DFT results

At the r²SCAN level, the (112̄0) face of Rb₂LiRhBr₆ (#164) (10.9 Å thick) shows a γ_surf of 0.17 J/m².

At the r²SCAN level, the (112̄0) face of LaPtPdIn (#160) (4.6 Å thick) shows a vacuum work function of 3.79 eV.

At the rVV10 level, Te incorporated on the Se sublattice (TeSe) (next to 2 Pb and 3 Sn) in PbSnSSe (#8) (1/6 substitution) shows a theoretical widest band gap in the vicinity of the Fermi level of 0.687 eV and a theoretical occupied-unoccupied gap of 0.687 eV.

At the MACE-MPA-0 (machine-learned potential) level, the (100) face of Ca₂AsH (#129) (8.7 Å thick) shows a γ_surf of 0.62 J/m².

According to r²SCAN, a neutral N interstitial defect (Nᵢ) in Co₂NiCuAl₄ (#38) (calculated in a cell of 32 atoms) has a largest host-atom relaxation distance of 0.472 Å.

At the LDA level, a two-dimensional (2D) nanosheet of GeS (#156) (2 monolayers) (remark: doubtful) shows an ionisation energy of 6.24 eV. In experiments on GeS (orthorhombic (GeS-type, Pnma)), the ionisation energy is 5.7 eV (photoemission).

At the PBEsol level, WRh₃Al₂ (#123) shows a DOS within ~0.4 eV of EF of 0.387 states/eV per atom, a Voigt–Reuss–Hill shear modulus of 137.6 GPa, an isotropic Young's modulus in the Voigt–Reuss–Hill (VRH) scheme of 348.1 GPa, an elastic stiffness c11 of 453.8 GPa, an elastic stiffness c12 of 122.7 GPa and an elastic stiffness c13 of 178.3 GPa.

At the HSE06+D3(BJ) level, NbVS₅ (#11) shows a DOS within ~0.4 eV of EF of 0.167 states/eV per atom.